| compound | symmetry | expt. | method | result |
|---|---|---|---|---|
| PtFe | R-3m | PtFe (P4/mmm): volume = 13.70 Å³/atom (diffraction) | EAM (force field) | volume per atom 12.6 A^3/atom |
| Pb7CaZr8O24 | Pm-3m | - | MACE-MPA-0 (machine-learned potential) | heat of formation -2.62 eV atom⁻¹ |